Calculated properties

Crystal & Space group & lab value & Functional & Calculated band gap [eV] \\
\hline
MgHgSi$_2$P$_4$ & I-4 & - & r2SCAN meta-GGA & 1.80 \\
BaLa$_2$O$_2$ & I4/mmm & - & r2SCAN meta-GGA & 0.00 \\
Na$_2$VO$_3$ & C2/c & - & HSE06 hybrid DFT & 2.98 \\
Ba$_2$UN$_3$ & Cmme & - & r2SCAN meta-GGA & 0.23 \\
Y$_5$SiS$_4$ & I4/m & - & r2SCAN meta-GGA & 0.00 \\
ZrNbO$_4$ & C2/m & - & HSE06 hybrid DFT & 1.09 \\
Sc$_2$TeO$_6$ & P2$_1$2$_1$2$_1$ & - & r2SCAN meta-GGA & 3.84 \\
Ag$_2$GaBS$_4$ & I-4 & - & r2SCAN meta-GGA & 2.11 \\
Zr$_3$Sn$_7$O$_{20}$ & Cmmm & - & DD-r²SCANH with spin-orbit coupling & 5.07 \\
Tl$_6$WO$_{12}$ & R-3 & - & HSE06 hybrid DFT & 1.41 \\
chalcopyrite BeGeAs$_2$ & - & - & an optimally tuned hybrid with spin-orbit coupling & 1.24 \\
ordered Mg$_{0.2}$Zn$_{0.8}$Te & P3m1 & - & HSE06 hybrid DFT & 2.23 \\
orthorhombic Bi$_2$SiO$_5$ & Cmc2$_1$ & - & r2SCAN meta-GGA & 3.29 \\
La$_3$BiS$_6$ & P2$_1$/m & - & HSE06 hybrid DFT & 1.78 \\
LaCuOTe & P4/nmm & band gap = 2.31 eV (P4/nmm, 298 K, bulk) & HSE06 hybrid DFT & 2.29 \\
BiInSe & Pnma & - & G0W0 with spin-orbit coupling & 0.67 \\
Cu$_3$In$_3$SiSe$_8$ & P-4 & - & HSE06 hybrid DFT & 1.47 \\
ScGaO$_3$ & P6$_3$cm & - & HSE06 hybrid DFT & 5.03 \\
ordered Mg$_{0.25}$Zn$_{0.75}$Te & I-42m & Mg0.25Zn0.75Te (alloy, F-43m): band gap = 2.4 eV (UV-vis-NIR transmittance) & evGW0 & 2.91 \\
Na$_2$PdP & Cmcm & - & DFT (PBEsol) & 0.00 \\
BaCuCl$_3$ & P2$_1$/c & - & r²SCAN+rVV10 & 3.06 \\
beta-Bi$_2$Ti$_4$O$_{11}$ & - & Bi2Ti4O11 (monoclinic, C2/c): optical gap = 3.24 eV (powder, UV-Vis diffuse reflectance) & HSE06 hybrid DFT & 3.57 \\
tetragonal LaOF & - & - & TASK & 6.05 \\
HfSnS$_3$ & Pnma & - & HSE06+D3 & 1.41 \\
K$_3$NaSn$_3$Se$_8$ & P4/nbm & K3NaSn3Se8 (tetragonal): band gap = 2.2 eV & HSE06 hybrid DFT & 2.40 \\
AgCdGaTe$_3$ & C222$_1$ & - & G0W0 with spin-orbit coupling & 1.12 \\
A15 Nb$_3$Os & Pm-3n & band gap = 0 eV (A15, a metal, no gap) & r2SCAN meta-GGA & 0.00 \\
chalcopyrite BeSiP$_2$ & - & - & GW (G0W0@r²SCAN) & 2.11 \\
Cu$_3$AsSe$_2$S$_2$ & Pmn2$_1$ & - & HSE06 hybrid DFT & 0.42 \\
BaGa$_2$O$_4$ & P2$_1$/m & - & HSE06 hybrid DFT & 4.92 \\
Cd$_2$Ge$_2$AsP$_3$ & C2 & - & HSE06 hybrid DFT & 1.42 \\
MgAl$_2$GeN$_4$ & Pmn2$_1$ & - & HSE06 hybrid DFT & 4.88 \\